First-principles data

When Ca2CuO3 (Immm) is calculated with MS-B86bl, the density of states N(E) averaged over approximately EF ± 0.2 eV is 0.118 states/eV per atom.

We ran PBEsol on Rh2In3 (P-3m1, no. 164) (-0.8% strain applied along the [0001] axis) (remark: without LO-TO splitting) and found that its highest-frequency Γ mode without LO–TO splitting is 208 cm⁻¹.

When NbTiAl (Imma) (on the lattice of NbVAl) is calculated with r²SCAN, the calculated band gap is 0.0 eV.

When ordered In0.5Al0.5BN2 (Pm, no. 6) is calculated with MS-PBEl, the directional harmonic mean hole mass ⟨1/mh*⟩⁻¹ is 0.669 m0.

When WMoGa (I4mm, no. 107) is calculated with PBEsol, the stiffness matrix element C13 is 163.7 GPa, the stiffness matrix element C33 is 340.8 GPa, the stiffness matrix element C44 is 91.15 GPa, the direction-averaged ωp is 4.986 eV, the ωp (basal plane) is 4.561 eV and the ħω_p,c is 5.743 eV.

When SrSbNO2 (Ima2, no. 46) is calculated with rev-vdW-DF2, the calculated minimum direct band gap is 0.669 eV.

When ordered ZnS0.4Se0.4Te0.2 (R3m, no. 160) ((10-10) in-plane biaxial strain of -1.5%) is calculated with HSE06, the mean atomic volume is 23 A^3/atom.

When SrLaAu2P2 (P-3m1, no. 164) (-3.6% [11-20] uniaxial strain, lateral dimensions fixed) is calculated with PBEsol, the lowest optical-branch frequency at the BZ center (negative for an imaginary mode) is 55.22 cm⁻¹.

When Ca2MgPAs (Cmc2_1, no. 36) is calculated with HLE17, the directional harmonic mean hole mass ⟨1/mh*⟩⁻¹ is 1.818 m0.

We ran BLYP on body-centered cubic V (-0.75% strain applied along the [111] axis) and found that its mean Fermi velocity ⟨vF⟩ is 3.729 10⁵ m/s, its direction-averaged ωp is 7.936 eV, its ωp (basal plane) is 7.926 eV, its ħω_p,c is 7.956 eV, its ρ0λ averaged over transport directions is 3.529 10⁻¹⁶ Ω m² and its ρλ perpendicular to the c-axis is 3.530 10⁻¹⁶ Ω m². As measured, unstrained V (Im-3m) has a plasma energy of 4.92 eV (from infrared Drude fit, optical), a plasma energy of 5.16 eV (Drude fit by eye to infrared optical constants) and a plasma energy of 5.2 eV.

When SrCu2O2 (I41/amd) (+1% uniaxial strain along [001]) is calculated with PBEsol, the mean atomic volume is 14 A^3/atom.

We ran SG4 on Cu2HgSnSTe3 (Cm, no. 8) and found that its calculated band gap is 0.0 eV.

We ran PBEsol on KTlSn2Br6 (R3) and found that its mean atomic volume is 36 A^3/atom.

When CaHgAsCl (R-3m, no. 166) is calculated with LDA, the bulk modulus B0 is 61 GPa.

When CaMg5Sb4 (P-3m1, no. 164) (with the lattice vectors of CaMg5As4) is calculated with LDA (remark: doubtful: the gap is so narrow that the bands may be crossed or inverted), the calculated minimum direct band gap is 1.498 eV.

We ran HSE06 on In3AlAs2Bi2 (P3m1) and found that its mean atomic volume is 32 A^3/atom.